Calculated properties

When monoclinic Zr2TiWN4 (space group C2/m) is calculated with GGA-PBEsol, the density of states within about 0.2 eV of the Fermi energy is 0.343 states/eV per atom.

When Nb3Mo3PbGe (space group R3) is calculated with WC, the density of states within about 0.2 eV of the Fermi energy is 0.456 states/eV per atom.

When orthorhombic V6Ni3Pt (space group Amm2) (P = 8 GPa) is calculated with GGA-PBEsol, the density of states within about 0.2 eV of the Fermi energy is 0.939 states/eV per atom.

When tetragonal Ru2Mo2Si3Ge (space group P4mm) (fixed Co2Mo2Si3Ge cell) is calculated with vdW-DF-cx (remark: doubtful), the density of states within about 0.2 eV of the Fermi energy is 0.582 states/eV per atom.

We ran DFT-LDA on Y8Au (space group P-62m) and found that its density of states within about 0.2 eV of the Fermi energy is 1.178 states/eV per atom.

When monoclinic Ga4S4SeTe (space group C2/m) is calculated with HSE06 hybrid DFT, the density of states within about 0.2 eV of the Fermi energy is 0.324 states/eV per atom.

We ran r2SCAN+D3(BJ) on Au6Al (space group R-3) and found that its density of states within about 0.2 eV of the Fermi energy is 0.298 states/eV per atom.

We ran WC on orthorhombic CuRhAl4 (space group Cmmm) and found that its density of states within about 0.2 eV of the Fermi energy is 0.117 states/eV per atom.

When 2H-NbSe2 (space group P63/mmc) is calculated with r2SCAN+D3(BJ) (remark: doubtful: a label or description may not fit the structure that was computed), the density of states within about 0.2 eV of the Fermi energy is 0.927 states/eV per atom, the Voigt–Reuss–Hill shear modulus is 23.12 GPa, the Young's modulus (Voigt–Reuss–Hill average) is 59.61 GPa, the C11 is 152.1 GPa, the C12 is 53.01 GPa and the C13 is 10.39 GPa. In experiments on it, the C11 is 106 GPa, the C12 is 14 GPa and the C13 is 31 GPa.

We ran HSE06 hybrid DFT on MoP2 (space group Cmc21) (at 6 GPa) and found that its density of states within about 0.2 eV of the Fermi energy is 0.113 states/eV per atom.

When tetragonal Pd6SbTe2 (space group I4mm) (P = 10 GPa) is calculated with r2SCAN meta-GGA, the density of states within about 0.2 eV of the Fermi energy is 0.522 states/eV per atom.

When Y4Ag2ZnGa (space group R-3m) (+2.25% shear strain between [1-100] and [11-20]) is calculated with HSE06 hybrid DFT, the density of states within about 0.2 eV of the Fermi energy is 0.512 states/eV per atom, the elastic strain energy is 1.240 meV atom⁻¹ and the shearing stress (τ) is 0.769 GPa.

We ran HSE06 hybrid DFT on hexagonal Mn3Sn (P = 2 GPa) and found that its density of states within about 0.2 eV of the Fermi energy is 0.478 states/eV per atom, its spin polarization near the Fermi level is -59.20 % and its largest local spin magnetic moment μ_spin is 4.271 μ_B. Experiment gives Mn3Sn (hexagonal, AB-stacked breathing kagome, P63/mmc) at ambient pressure an ordered moment of 3 μB (for Mn, neutron diffraction).

When cubic uranium (U) (space group Im-3m) is calculated with vdW-DF2, the density of states within about 0.2 eV of the Fermi energy is 4.952 states/eV per atom and the average band velocity magnitude at EF is 2.400 10⁵ m/s.

We ran r2SCAN meta-GGA on rhombohedral AgCu2Al4 (space group R-3m) (P = 2 GPa) and found that its density of states within about 0.2 eV of the Fermi energy is 0.262 states/eV per atom.

We ran DFT-LDA on tetragonal NiZrGeAs (space group P4/nmm) and found that its density of states within about 0.2 eV of the Fermi energy is 0.808 states/eV per atom and its largest local spin magnetic moment μ_spin is 0.000 μ_B.

We ran OFR2 on orthorhombic Ti5Pb (space group Cmmm) (+1% biaxial strain parallel to (001)) and found that its density of states within about 0.2 eV of the Fermi energy is 1.176 states/eV per atom.

When rhombohedral CuAuSn (space group R-3m) (fixed CuInSn cell) is calculated with r2SCAN meta-GGA, the density of states within about 0.2 eV of the Fermi energy is 0.379 states/eV per atom.

When orthorhombic BeHgCuTe3 (space group Imm2) is calculated with HSE06 hybrid DFT, the density of states within about 0.2 eV of the Fermi energy is 0.260 states/eV per atom.

We ran r2SCAN meta-GGA on tetragonal TaPdNi2 (space group P4/mmm) and found that its density of states within about 0.2 eV of the Fermi energy is 1.110 states/eV per atom, its average band velocity magnitude at EF is 2.191 10⁵ m/s, its C11 is 350.5 GPa, its C12 is 140.8 GPa, its C13 is 205.8 GPa and its C33 is 283.9 GPa.

When cubic Cd3PbSe4 (space group Pm-3m) is calculated with r2SCAN meta-GGA, the density of states within about 0.2 eV of the Fermi energy is 0.127 states/eV per atom, the Voigt–Reuss–Hill shear modulus is 29.19 GPa, the Young's modulus (Voigt–Reuss–Hill average) is 75.81 GPa, the C11 is 113.2 GPa, the C12 is 37.40 GPa and the C44 is 24.49 GPa.

When hexagonal PuGa2 (space group P6/mmm) (+2.25% biaxial strain parallel to (11-20)) is calculated with GGA-PBEsol, the density of states within about 0.2 eV of the Fermi energy is 2.062 states/eV per atom, the average band velocity magnitude at EF is 1.377 10⁵ m/s, the spin polarization near the Fermi level is 70.51 %, the largest local spin magnetic moment μ_spin is 5.244 μ_B, the elastic strain energy is 7.114 meV atom⁻¹ and the ⟨σ∥⟩ (tension positive) is 2.806 GPa.

When tetragonal NiAu8 (space group I4/mmm) (-2% [100] uniaxial strain) is calculated with BEEF-vdW, the density of states within about 0.2 eV of the Fermi energy is 0.359 states/eV per atom.

When W4Fe (space group I4/m) is calculated with GGA-PBEsol, the density of states within about 0.2 eV of the Fermi energy is 0.683 states/eV per atom, the spin polarization near the Fermi level is 23.86 % and the largest local spin magnetic moment μ_spin is 2.103 μ_B.